Within BLYP, alpha-SnS (Pnma) is found to have a sound velocity, longitudinal of 1.70 km/s, a transverse sound speed cT of 1.05 km/s and a Debye temperature θD of 83.3 K. Experiment gives SnS (Pnma) a longitudinal speed of sound of 3.715 km/s (ultrasonic pulse echo), a transverse speed of sound of 1701 m/s (ultrasonic pulse echo) and a Debye temperature of 270 K (orthorhombic, 80 K).
Within DFT (PBEsol), hcp Hf (P6_3/mmc) is found to have a sound velocity, longitudinal of 3.71 km/s, a transverse sound speed cT of 2.03 km/s and a Debye temperature θD of 242 K. Experiment gives it a longitudinal speed of sound of 3671 m/s (hcp, 293 K), a transverse speed of sound of 2000 m/s (hcp) and a Debye temperature of 252 K (compiled low-temperature limit).
Within BEEF-vdW, LuNi2B2C (I4/mmm) is found to have a sound velocity, longitudinal of 5.74 km/s, a transverse sound speed cT of 2.92 km/s and a Debye temperature θD of 436 K. In the lab, it shows a Debye temperature of 360 K (calorimetric, specific heat).
Within DFT (PBEsol), PrNi5 (P6/mmm) is found to have a sound velocity, longitudinal of 5.35 km/s, a transverse sound speed cT of 2.81 km/s and a Debye temperature θD of 391 K. In experiments on it, the Debye temperature is 230 K (hexagonal).
Within DFT (r2SCAN), hcp Y is found to have a sound velocity, longitudinal of 4.27 km/s, a transverse sound speed cT of 2.56 km/s and a Debye temperature θD of 261 K. Measurements on Y (P63/mmc) find a longitudinal speed of sound of 4280 m/s (α), a transverse speed of sound of 2.38 km/s (293 K) and a Debye temperature of 250 K (α, from elastic constants, sound velocity).
tetragonal TlInTe2 (I4/mcm) was studied in optB86b-vdW, where its sound velocity, longitudinal equals 2.49 km/s, its transverse sound speed cT equals 1.43 km/s and its Debye temperature θD equals 147 K. As measured, TlInTe2 (I4/mcm) has a Debye temperature of 148 K (TlSe type).
cubic Si3N4 was studied in vdW-DF-cx, where its sound velocity, longitudinal equals 12.7 km/s, its transverse sound speed cT equals 7.97 km/s and its Debye temperature θD equals 1274 K. Experimentally, it has a longitudinal speed of sound of 12.55 km/s (cubic spinel (gamma), ceramic, Brillouin scattering) and a transverse speed of sound of 7.84 km/s (cubic spinel (gamma), ceramic, Brillouin scattering). Experimentally, Si3N4 (phase not stated) has a Debye temperature of 1150 K.
chalcopyrite ZnSnAs2 was studied in rev-vdW-DF2, where its sound velocity, longitudinal equals 4.23 km/s, its transverse sound speed cT equals 2.39 km/s and its Debye temperature θD equals 265 K. In experiments on it, the transverse speed of sound is 2.49 km/s and the Debye temperature is 266 K (chalcopyrite, calorimetric, 0 K value, low-temperature specific heat).
hexagonal MgB2 was studied in r2SCAN+rVV10, where its sound velocity, longitudinal equals 11.0 km/s, its transverse sound speed cT equals 6.94 km/s and its Debye temperature θD equals 1046 K. In the lab, it shows a Debye temperature of 900 K (calorimetric, specific heat).
YNiC2 (Amm2) was studied in PBE+D3, where its sound velocity, longitudinal equals 7.13 km/s, its transverse sound speed cT equals 4.17 km/s and its Debye temperature θD equals 597 K. Measurements on YNiC2 (Cm) find a Debye temperature of 582 K (calorimetric, relaxation calorimetry).
CaFe4Sb12 (Im-3) was studied in revPBE+D3, where its sound velocity, longitudinal equals 4.65 km/s, its transverse sound speed cT equals 2.63 km/s and its Debye temperature θD equals 309 K.
cubic FeGe was studied in DFT (PBEsol), where its sound velocity, longitudinal equals 6.00 km/s, its transverse sound speed cT equals 3.30 km/s and its Debye temperature θD equals 476 K. Experiment gives it a Debye temperature of 390 K (cubic B20, single crystal, calorimetric, low-temperature specific heat).